First-principles data

crystal; space group; case; theory; remark; highest zone-center phonon [cm-1]; experiment
In7N3As3Sb; Imm2, No. 44; uniaxially strained by -2.4% along [001], zero transverse strain; PET-OMAD-S (machine-learned potential); without LO-TO splitting; 505; -
CaCrMnP2; I-4m2; -; DFT-HSE06; "doubtful: it relaxed to a cell whose proportions differ from the given one's by over 8%; without LO-TO splitting"; 336; -
CuHfSi2; P4/nmm, No. 129; (001) biaxial strain, ε = +2.4%; DFT-HSE06; without LO-TO splitting; 338; -
Si2Se; Cmcm, No. 63; pressurized to 2 GPa; DFT (LDA); without LO-TO splitting; 533; -
NbW3VC5; P3m1; -; PET-OMat-S (machine-learned potential); without LO-TO splitting; 737; -
Cu3RbSSe; P3m1, No. 156; -; MACE-MPA-0 (machine-learned potential); without LO-TO splitting; 392; -
HfTaGa; Ima2; -; DFT-PBEsol; without LO-TO splitting; 273; -
Ti3Si4C7; R3m, No. 160; -; SevenNet-0 (machine-learned potential); without LO-TO splitting; 828; -
In4As3Sb; Pmm2; -; DFT (LDA); without LO-TO splitting; 224; -
NbMnRuIr; F-43m; -; PET-OMat-S (machine-learned potential); without LO-TO splitting; 214; -
Ag3RbTe2; P-3m1, No. 164; -; DFT-HSE06; without LO-TO splitting; 220; -
Ba2TlCsBr6; R3, No. 146; -; DFT-r2SCAN; without LO-TO splitting; 135; -
Ga3BN2P2; P-4m2, No. 115; -; DFT-PBEsol; without LO-TO splitting; 709; -
InPtRhTi; I-4m2, No. 119; -; DFT-PBEsol; without LO-TO splitting; 249; -
Ga3InP3Sb; P3m1, No. 156; -; DFT-PBEsol; without LO-TO splitting; 361; -
LiHg2TlSe2O2; C2; -; DFT-r2SCAN; without LO-TO splitting; 491; -
CaSr2O3; P-3m1, No. 164; (0001) biaxial strain, ε = +1%; DFT-r2SCAN; without LO-TO splitting; 469; -
InIr2Sr2Si; P4mm, No. 99; -; PET-OMat-S (machine-learned potential); without LO-TO splitting; 338; -
H2AlI5; P1, No. 1; -; r2SCAN+D3(BJ); without LO-TO splitting; 2063; -
CuBS2; P21, No. 4; -; PET-OMAD-S (machine-learned potential); without LO-TO splitting; 866; -
α-tin(II) oxide; -; -1% uniaxial strain parallel to [110]; r2SCAN+D3(BJ); without LO-TO splitting; 497; -
SiGe4C; I-4m2, No. 119; pressurized to 3 GPa; DFT (LDA); without LO-TO splitting; 570; -
V4Cr; R-3m; +1.5% shear strain between [11-20] and [0001]; DFT-PBEsol; without LO-TO splitting; 281; -
tetrapalladium sulfide (Pd4S); P-421c, No. 114; +1% uniaxial strain parallel to [110]; SevenNet-l3i5 (machine-learned potential); without LO-TO splitting; 261; -
Sn2Cu2Ca; C2/m, No. 12; -; DFT (LDA); without LO-TO splitting; 224; -
TlAg2CsCl4; P2/m, No. 10; cell parameters taken from CsK2TlCl4; DFT-r2SCAN; without LO-TO splitting; 256; -
beta-cristobalite silicon(IV) oxide; I-42d, No. 122; (110) biaxial strain, ε = +4.5%; DFT-PBEsol; without LO-TO splitting; 1123; unstrained SiO2 (rutile (stishovite), P42/mnm): highest zone-centre phonon = 967 cm⁻¹ (Raman scattering)
Ga2KF7; Cmmm, No. 65; -; PET-MAD-S 1.6 (machine-learned potential); without LO-TO splitting; 572; -
MoTiS3Se; P3m1, No. 156; -; optPBE-vdW; without LO-TO splitting; 404; -
BiInCl6; P312, No. 149; -; vdW-DF; without LO-TO splitting; 243; -
Ga3AlNAs3; Pmm2; -; DFT-PBEsol; without LO-TO splitting; 434; -
Ti3Ir2NiSi3; P-62m; -; DFT-PBEsol; without LO-TO splitting; 387; -